Calculated properties

Q: What does PBEsol give for GaS2Se4Y3 (P1) (under biaxial strain of +2.4% in the (001) plane)?
A: The atomic volume is 25 Å3/atom.

Task: estimate the GAM result for AgIr3Pt2 (Cm).
Answer: density of states N(E) averaged over approximately E_F ± 0.2 eV 1.205 states/eV per atom

Task: estimate the LDA result for Ge2Mg2Se3Te3 (Cm) (remark: doubtful: it includes the strain energy of another functional's geometry).
Answer: heat of formation -0.3 eV/atom

As measured, unstrained Ca2Nb2O7 (phase not stated) has a band gap of 4.3 eV (powder).
Task: estimate the HSE06 result for Ca2Nb2O7 (C2/m) (under biaxial strain of -1% in the (001) plane).
Answer: calculated band gap E_g 5.7 eV

Q: What does rVV10 give for C10H12N2 (Cc) (pressurized to 1.5 GPa)?
A: The lowest zone-center optical phonon frequency (negative if imaginary) is 29.48 cm^-1.

Task: estimate the mBEEF result for Sc6FeSe2 (P-62m).
Answer: atomic volume 20 Å3/atom

Task: estimate the Stillinger-Weber (force field) result for Cd4HgSTe4 (R3m).
Answer: atomic volume 32 Å3/atom

Task: estimate the LDA result for Au5Co2Si (Pbam).
Answer: density of states N(E) averaged over approximately E_F ± 0.4 eV 0.760 states/eV per atom, spin polarisation near the Fermi level -45.02 % and maximum site-projected spin moment 0.849 μ_B

Q: What does SCAN give for Ga2LiSc2 (P4/mbm)?
A: The density of states N(E) averaged over approximately E_F ± 0.2 eV is 0.719 states/eV per atom.

Task: estimate the optPBE-vdW result for Rb2HgSe2 (C2/m) (on the lattice of Cs2HgSe2) (remark: doubtful: a control may not isolate what it is meant to, or may not be quite as described).
Answer: calculated band gap E_g 1.3 eV

Task: estimate the BLYP result for B2CaO6Y (R-3).
Answer: heat of formation -3.0 eV/atom

Task: estimate the PBEsol result for Ni3Pt2 (Immm) (remark: doubtful).
Answer: density of states N(E) averaged over approximately E_F ± 0.2 eV 1.471 states/eV per atom and maximum site-projected spin moment 0.676 μ_B

Q: What does EAM (force field) give for Fe3Pt2 (P-3m1)?
A: The Hill shear modulus is 44.67 GPa, the E_Hill is 125.1 GPa, the elastic tensor component C11 is 291.0 GPa, the elastic tensor component C12 is 186.6 GPa, the elastic tensor component C13 is 155.4 GPa and the elastic tensor component C33 is 306.6 GPa.

Q: What does r2SCAN give for Au2AlInO4 (R-3m)?
A: The D_calc is 9.680 g/cm^3, the avg. NN distance r_NN is 2.051 Å, the unit cell dimension a is 3.094 Å, the unit-cell parameter c is 37.23 Å and the ⟨d⟩ from the In site to its 6 NNs is 2.129 Å.

Task: estimate the mTASK result for AlAuHg2S4 (I-42m) (remark: doubtful).
Answer: harmonic average of the effective mass of holes over crystal directions 0.667 m₀

Q: What does r2SCAN give for AlLaZn3 (I4mm) (pressurized to 2 GPa)?
A: The density of states N(E) averaged over approximately E_F ± 0.2 eV is 0.392 states/eV per atom.

Task: estimate the PBEsol result for Ni2Te3 (R-3) (remark: without LO-TO splitting).
Answer: highest-frequency Γ mode without LO–TO splitting 212 cm^-1

Task: estimate the HSE06+D3(BJ) result for AlBiGaN (Pmn21) (under biaxial strain of +3.6% in the (010) plane).
Answer: density of states N(E) averaged over approximately E_F ± 0.2 eV 0.252 states/eV per atom

Experiment gives O4Pb3 (red lead, P42/mbc) at ambient pressure a band gap of 2.25 eV.
Q: What does HISS give for O4Pb3 (Pbam) (pressurized to 6 GPa)?
A: The calculated band gap E_g is 2.2 eV.

Q: What does HSE06+D3 give for S2Sc6Se2Te5 (C2/m) (pressurized to 1.5 GPa)?
A: The volumetric strain is -5.209 %.

Q: What does r2SCAN give for AlTe (C2/m) (using the GaTe cell parameters)?
A: The harmonic average of the effective mass of holes over crystal directions is 0.550 m₀.

Q: What does HSE06+D3(BJ) give for Pd3TaTeSe7 (Pm) (+2.4% uniaxial strain along [001], other dimensions held)?
A: The calculated band gap E_g is 0.0 eV.

Q: What does PBEsol give for GeNiRu2Si2 (P4/mmm)?
A: The lowest zone-center optical phonon frequency (negative if imaginary) is 104.5 cm^-1.

Experiment gives TiB2 (P6/mmm) a volume of 8.59 Å³/atom (diffraction).
Q: What does LDA give for AlB2-type TiB2 (P6/mmm)?
A: The atomic volume is 8 Å3/atom.

Task: estimate the HSE06 result for BaNi2Ga5 (Immm).
Answer: calculated band gap E_g 0.0 eV

Task: estimate the BEEF-vdW result for ordered Hf0.75Ti0.25P (P3m1) (remark: doubtful: it includes the strain energy of another functional's geometry).
Answer: total-energy difference E − E_P-6m2 -1.12 meV per atom

Q: What does B1WC give for B3InN4 (Amm2) (under biaxial strain of -0.75% in the (010) plane)?
A: The calculated min. direct gap is 1.963 eV.

Q: What does PBEsol give for Hg6MgSe5Te2 (R3m)?
A: The heat of formation is -0.3 eV/atom.

Q: What does LDA give for Na2FeSnS4 (Fmm2) (remark: doubtful: it includes the strain energy of another functional's geometry)?
A: The heat of formation is -0.7 eV/atom.

Task: estimate the LDA result for Ge2MgSc2 (P4/mbm) (remark: doubtful: it includes the strain energy of another functional's geometry).
Answer: heat of formation -0.8 eV/atom

Task: estimate the LDA result for AlAs3Ga4N2 (R3m).
Answer: calculated band gap E_g 0.0 eV

Q: What does PBEsol give for Pt10AlGaAs2 (I4/mmm)?
A: The calculated band gap E_g is 0.0 eV.